- Ta4SnSe10 (space group R3m), +1.2% biaxial strain in the (0001) plane: PBE+D3(BJ) density of states within about 0.4 eV of the Fermi energy 0.622 states/eV per atom, strain energy Es 3.123 meV atom⁻¹, mean in-plane normal stress in the tension-positive convention 2.060 GPa
- tetragonal PTO (space group I4/mcm): MACE-MPA-0 (machine-learned potential) V/N 12.6 Å³ per atom [expt.: PbTiO3 (P4mm): volume 12.62 Å³/atom (298 K, diffraction)]
- Tl2Ge2Cl3Br3 (space group P-4m2): DFT (PBEsol) ΔEf -0.82 eV/atom
- trigonal CdCuO2 (cadmium copper oxide) (space group P3m1): PET-OMat-S (machine-learned potential) V/N 14.0 Å³ per atom
- Ti2Mo2C3 (space group R3m), -1% biaxial strain in the (0001) plane: DFT (PBEsol) out-of-plane strain normal to (0001) 0.609 %
- ordered In0.75Ga0.25Se0.75S0.25, freestanding sheet, +2.4% biaxial strain in its plane: DFT (PBE) reciprocal of the direction-averaged inverse hole effective mass 2.683 m₀
- tetragonal cobalt fluoride (space group P42/mnm), +2.25% shear strain between [100] and [001]: DFT (PBEsol) mean nearest-neighbour distance 1.977 Å, minimum first-shell distance around Co 1.977 Å, longest Co–X distance (X = first-shell neighbor) 2.054 Å
- InVO4 (space group I41/a), +1.5% uniaxial strain along [110]: MACE-MPA-0 (machine-learned potential) strain energy Es 0.417 meV atom⁻¹, uniaxial stress (+ tensile, − compressive) 0.837 GPa
- trigonal PbSi7C8 (space group P3m1): HSE06@PBE calculated band gap 0.91 eV
- hexagonal GaBNP (space group P-6m2): r²SCAN+D3(BJ) calculated band gap 0.92 eV
- CdSnO3 (space group C2/m), -1% biaxial strain in the (010) plane: DFT (LDA) strain energy Es 1.667 meV atom⁻¹, mean in-plane normal stress in the tension-positive convention -1.998 GPa
- TaSi3C2Ge2 (space group P3m1), at 6 GPa: rev-vdW-DF2 V/N 14.3 Å³ per atom
- orthorhombic ordered In0.25Ga0.25Al0.5Sb (space group Pmm2): DFT (r2SCAN) V/N 30.6 Å³ per atom
- monoclinic ordered In0.875Ga0.125As0.125Sb0.875 (space group Cm): PET-OMat-S (machine-learned potential) Voigt–Reuss–Hill shear modulus 19.25 GPa, Hill-averaged Young's modulus 49.43 GPa
- hexagonal ordered NiS0.5Se0.5 (space group P-6m2): DFT (PBEsol) V/N 13.8 Å³ per atom
- γ′-Fe4C (space group Pm-3m), +3% biaxial strain in the (001) plane: DFT (PBE) mass density 7.103 g/cc, mean nearest-neighbour distance 2.042 Å, minimum first-shell distance around Fe 1.835 Å, longest Fe–X distance (X = first-shell neighbor) 2.739 Å, out-of-plane strain normal to (001) -2.420 %
- trigonal ordered AgGaSe1.5Te0.5 (space group P3m1): DFT (LDA) (remark: doubtful: it includes the strain energy of another functional's geometry) ΔEf 0.02 eV/atom
- tetragonal LaFeSi (lanthanum iron silicide) (space group P4/nmm), at 5 GPa: DFT (PBEsol) lattice constant a 3.999 Å, cell parameter along the c axis 6.735 Å, mass density 6.871 g/cc, mean nearest-neighbour distance 2.507 Å, minimum first-shell distance around Si 2.283 Å, longest Si–X distance (X = first-shell neighbor) 2.283 Å [expt.: LaFeSi (PbFCl type, P4/nmm) at ambient pressure: a = 4.062, c = 7.179 Å]
- orthorhombic BaCuFeAs2 (barium copper iron arsenide) (space group F222): PET-OMat-S (machine-learned potential) bulk modulus B 48 GPa
- hexagonal ordered W0.5Mo0.5Te2 (space group P-6m2), +1.5% biaxial strain in the (0001) plane, other dimensions held: rev-vdW-DF2 (remark: doubtful) strain energy Es 5.291 meV atom⁻¹
- La2CoTiO6 (space group Fm-3m): CHGNet 0.3.0 (machine-learned potential) (remark: not the ground state) V/N 12.3 Å³ per atom
- monoclinic ordered Zr0.5Ti0.5O2 (space group Pc): DFT (PBE) (remark: doubtful) electron effective mass m* 1.83 m₀
- rhombohedral Ir-Fe compound IrFe (space group R-3m): DFT (PBEsol) magnetic moment 0.00 μ_B/atom
- rhombohedral ordered AlP0.5As0.5 (space group R3m), -0.75% biaxial strain in the (0001) plane: DFT (PBE) lattice constant a 3.942 Å, cell parameter along the c axis 19.54 Å, mass density 3.029 g/cc, mean nearest-neighbour distance 2.403 Å, minimum first-shell distance around As 2.441 Å, longest As–X distance (X = first-shell neighbor) 2.476 Å